{"compound": "Mg₃Zn₄O₇", "space_group": "R3m", "system": "R3m order with 14% unlike pairs", "method": "PBEsol", "remark": "doubtful: it includes the strain energy of another functional's geometry", "energy measured from that of the R3m ordering with an unlike-pair fraction of 29% [meV/atom]": 0.689}
{"compound": "ordered Ga₀.₅Al₀.₅P", "space_group": "P3m1", "method": "PBE", "isotropic shear modulus μ (Hill approximation) [GPa]": 48.41, "modulus of elasticity (Hill average) [GPa]": 120.5, "C11 [GPa]": 149.9, "C12 [GPa]": 49.46, "C13 [GPa]": 34.40}
{"compound": "Cu₄InBi", "space_group": "P6̄m2", "method": "PBE+D3(BJ)", "DOS near E_F (about ±0.2 eV) [states/eV per atom]": 0.320}
{"compound": "Ga2SeS", "space_group": "P3m1", "method": "PBE+D3(BJ)", "mean atomic volume [Å³ per atom]": 23}
{"compound": "ordered WVS₂.₅Te₁.₅", "space_group": "Cm", "method": "r²SCAN+D3(BJ)", "heat of formation [eV/atom]": -0.7}
{"compound": "VWO₅", "space_group": "I4mm", "system": "on the lattice of HfWO5", "method": "PBE", "total magnetic moment per atom [μB per atom]": 0.1}
{"compound": "MgAl₂O₄ (magnesium aluminium oxide)", "space_group": "I4/mmm", "method": "PBEsol", "density [g/cm³]": 3.414, "avg. NN distance r_NN [Å]": 1.760, "cell parameter a [Å]": 3.707, "c [Å]": 10.07, "average distance from the Al site to its first coordination shell [Å]": 1.690, "measured": "MgAl2O4 (spinel, Fd-3m): density = 3.58 g/cm³ (transparent ceramic)"}
{"compound": "CaCO₃ (calcium carbonate)", "space_group": "Pnma", "system": "+2% biaxial strain in the (010) plane, other dimensions held", "method": "PBE", "avg. NN distance r_NN [Å]": 1.521, "shortest C–neighbor distance in the first coordination shell [Å]": 1.296, "maximum first-shell bond length around carbon [Å]": 1.305}
{"compound": "TiVO₄", "space_group": "Cmmm", "system": "+1% biaxial strain in the (010) plane, other dimensions held", "method": "PBEsol", "DOS near E_F (about ±0.2 eV) [states/eV per atom]": 0.497, "spin polarization near E_F [%]": 99.01, "highest spin magnetic moment among all atomic sites [Bohr magnetons]": 0.751, "strain energy per atom [meV/atom]": 3.892, "mean in-plane stress σ_∥ (positive = tensile) [GPa]": 6.120}
{"compound": "CsCdIBr2", "space_group": "P4/mmm", "method": "PET-OMAD-S (machine-learned potential)", "mean atomic volume [Å³ per atom]": 36}
{"compound": "ScCu₃Se₃", "space_group": "R3̄", "system": "+3% biaxial strain in the (0001) plane", "method": "PBEsol", "hole effective mass (harmonic mean over directions) [m_e]": 0.262, "strain energy per atom [meV/atom]": 13.07, "mean in-plane stress σ_∥ (positive = tensile) [GPa]": 3.816}
{"compound": "In₅Sb₄Bi", "space_group": "Imm2", "system": "-0.75% biaxial strain in the (001) plane", "method": "PBEsol", "mean atomic volume [Å³ per atom]": 35}
{"compound": "In5GaTe4Se2", "system": "sheet", "method": "PBE", "calculated VBM–CBM gap [eV]": 1.6}
{"compound": "Sr₂Cu₃O₅", "space_group": "Immm", "system": "-1% biaxial strain in the (100) plane", "method": "PBE+D3", "DOS near E_F (about ±0.2 eV) [states/eV per atom]": 0.364}
{"compound": "Ca₃Al", "space_group": "Fm3̄m", "method": "LDA", "remark": "without LO-TO splitting", "maximum zone-center phonon frequency (no LO-TO splitting) [cm-1]": 201}
{"compound": "L11 NiCu", "method": "r²SCAN", "Fermi velocity averaged over the Fermi surface [10⁵ m/s]": 3.723}
{"compound": "Hg₂BiCl", "space_group": "R3m", "method": "r²SCAN+D4", "remark": "doubtful", "Fermi velocity averaged over the Fermi surface [10⁵ m/s]": 3.288}
{"compound": "ordered Ba₀.₅Sr₀.₅HfO₃", "space_group": "Fm3̄m", "method": "optB88-vdW", "heat of formation [eV/atom]": -3.8}
{"compound": "TaW3S8", "space_group": "Pmm2", "system": "at 4 GPa", "method": "GFN1-xTB (tight binding)", "DOS near E_F (about ±0.4 eV) [states/eV per atom]": 0.281}
{"compound": "SrFe₅O₈", "space_group": "P4/m", "method": "r²SCAN", "highest spin magnetic moment among all atomic sites [Bohr magnetons]": 3.890}
{"compound": "rocksalt germanium(II) selenide", "method": "PBE", "cell parameter a [Å]": 5.660, "density [g/cm³]": 5.554, "avg. NN distance r_NN [Å]": 2.830, "measured": "a = 5.73 Å (high-temperature cubic B1); GeSe (Pnma): density = 5.6 g/cm³"}
{"compound": "Ta5Nb", "space_group": "Pmmm", "system": "on the lattice of Zr5Nb", "method": "PBE", "avg. NN distance r_NN [Å]": 3.062, "mean bond length between the Ta site and its 12 nearest neighbours [Å]": 3.152}
{"compound": "Si4CGe3", "space_group": "Amm2", "system": "-1.5% uniaxial strain along [100]", "method": "PBEsol", "maximum first-shell bond length around germanium [Å]": 2.446}
{"compound": "tetragonal perovskite barium metatitanate", "method": "SevenNet-l3i5+D3(BJ) (machine-learned potential)", "mean atomic volume [Å³ per atom]": 13, "measured": "volume = 12.81 Å³/atom (298 K, diffraction)"}